- ordered PbSnSe0.5Te0.75S0.75 [Pm]: PET-OMAD-S (machine-learned potential) enthalpy of formation -0.39 eV per atom
- CaCoFeGe2 [I-4m2], at the lattice parameters of CaIrFeGe2: PBEsol+DMFT largest local d moment surviving at long times in the paramagnet 0.596 Bohr magnetons, max. d-shell μ_inst 1.856 Bohr magnetons, ratio of the quasiparticle effective mass to the band mass 1.566
- N [P63/mmc], -2% biaxial strain in the (0001) plane: DD-r2SCANH theoretical band gap 14.35 eV; vs experiment: N2 (Pa-3): optical gap = 8.5 eV (film, 6 K, VUV absorption)
- Si2CP4 [Aea2]: HSEsol theoretical band gap 0.45 eV
- HfCuIr2Co2Al2 [P-4m2], (001)-plane biaxial strain: +3%, cell clamped out of plane: DFT (r2SCAN) mean nearest-neighbor separation 2.618 Å, shortest bond length from Ir to its first coordination sphere 2.610 Å, longest Ir–X distance (X = first-shell neighbor) 3.140 Å
- Co2Cu4AgTi [Pmm2]: DFT (r2SCAN) theoretical band gap 0.00 eV
- ordered CdPb2I5.5Br0.5 [Pm]: r2SCAN+rVV10 hole effective mass mh* harmonically averaged over directions 1.223 m0, Hill shear modulus 7.27 GPa, E_Hill 18.89 GPa, Poisson's ratio νH in the Hill approximation 0.300
- CSe2 [P4_2/mnm], under 4.5 GPa pressure: r2SCAN+rVV10 V/N 22.5 A^3/atom
- Ga2Al5P4Bi3 [R3m]: DFT (r2SCAN) V/N 25.0 A^3/atom
- W2MoS2Se2Te2 [P3m1]: DFT (r2SCAN) (remark: doubtful: the gap is so narrow that the bands may be crossed or inverted) theoretical band gap 0.04 eV
- orthorhombic ZnGeN2 [Pna21]: HSE06@PBE theoretical band gap 3.25 eV; vs experiment: band gap = 3.3 eV (orthorhombic, direct)
- TiTaNbCo [F-43m]: DFT (r2SCAN) bulk modulus K 183 GPa